Computed values

Experimentally, unstrained Ca2CuO2Cl2 (I4/mmm) has a volume of 15.99 Å³/atom (diffraction). We ran PET-OMAD-S (machine-learned potential) on Ca₂CuO₂Cl₂ [I4/mmm, tetragonal] (+1.2% biaxial strain in the (001) plane) and found that its volume per atom is 15.7 Å³ per atom.
When PtNiSi [P3m1, trigonal] is calculated with vdW-DF-C09, the volume per atom is 13.3 Å³ per atom.
We ran EAM (force field) on CoTi [Pm3̄m, cubic] and found that its volume per atom is 14.2 Å³ per atom.
When Ga4TeSe3 [P-3m1] (P-3m1 order with 0% unlike pairs) is calculated with PET-OMAD-S+D3(BJ) (machine-learned potential), the volume per atom is 24.2 Å³ per atom.
When TaNbC₂ [P4/mmm, tetragonal] is calculated with PBE, the volume per atom is 11.2 Å³ per atom.
Experimentally, Ta (Im-3m) has a volume of 18.01 Å³/atom (diffraction). When Ta [Im3̄m, cubic] is calculated with LAK, the volume per atom is 19.0 Å³ per atom.
We ran SevenNet-0 (machine-learned potential) on Ta2W2CN3 [Imm2] (+1.2% uniaxial strain along [100]) and found that its volume per atom is 10.9 Å³ per atom.
When Ru₂PtPdSi₈ [R3m, rhombohedral] (at 6 GPa) is calculated with PBEsol, the volume per atom is 14.8 Å³ per atom.
When VW₄Si₁₀ [I4/mmm, tetragonal] (-1% biaxial strain in the (100) plane) is calculated with PET-OMAD-S (machine-learned potential), the volume per atom is 13.0 Å³ per atom.
When Li₂TaVO₆ [R3, rhombohedral] is calculated with PBEsol, the volume per atom is 9.9 Å³ per atom.
We ran r2SCAN on MgZnAl₄O₈ [Cm, monoclinic] (+0.75% biaxial strain in the (001) plane) and found that its volume per atom is 9.8 Å³ per atom.
When CdHgTe₂ [P4̄m2, tetragonal] (-1% biaxial strain in the (100) plane) is calculated with SevenNet-0+D3(BJ) (machine-learned potential), the volume per atom is 34.8 Å³ per atom.
We ran PBEsol on LaScNb2O8 [I-4] (+3% uniaxial strain along [001]) and found that its volume per atom is 12.4 Å³ per atom.
When Bi2Se [P-3m1] is calculated with rVV10, the volume per atom is 32.5 Å³ per atom.
When Co₂Ni₂GeSi₃ [Pm, monoclinic] (-1.5% biaxial strain in the (001) plane) is calculated with PET-OMat-S (machine-learned potential), the volume per atom is 12.2 Å³ per atom.
We ran LDA on PtOS [P3m1, trigonal] and found that its volume per atom is 13.3 Å³ per atom.